Volume, by material and method

C7H9N (C2/c): calculated: PET-MAD-S 1.6+D3(BJ) (machine-learned potential) 8.84 Å³/atom; r2SCAN+rVV10 8.62 Å³/atom | measured: 9.41 Å³/atom (150 K, diffraction)
C4H6Mn2O6 (P21/c): calculated: r2SCAN+U+rVV10 9.49 Å³/atom | measured: 9.60 Å³/atom (120 K, diffraction)
delta-Ga: calculated: DFT-r2SCAN 18.17 Å³/atom | measured: 18.44 Å³/atom (191 K, diffraction)
RbNaMgP2O7 (Pna21): calculated: DFT-r2SCAN 14.97 Å³/atom | measured: 15.06 Å³/atom (298 K, diffraction)
Ni(SCN)2 (C2/m): calculated: r2SCAN+rVV10 15.62 Å³/atom; LDA+U 14.7 Å³/atom; optB88-vdW 15.61 Å³/atom; rVV10 16.01 Å³/atom; BEEF-vdW 17.27 Å³/atom; DFT (LDA) 14.36 Å³/atom; rev-vdW-DF2 15.54 Å³/atom | measured: 15.96 Å³/atom (2 K, diffraction)
GdMn2O5 (Pbam): calculated: DFT-r2SCAN 11.09 Å³/atom; r2SCAN+U 11.2 Å³/atom | measured: 11.14 Å³/atom (diffraction)
C12H12CuN2O8 (P-1): calculated: r2SCAN+rVV10 9.09 Å³/atom | measured: 9.74 Å³/atom (296 K, diffraction)
C14H8S4 (Cc): calculated: r2SCAN+rVV10 11.79 Å³/atom | measured: 12.58 Å³/atom (300 K, diffraction)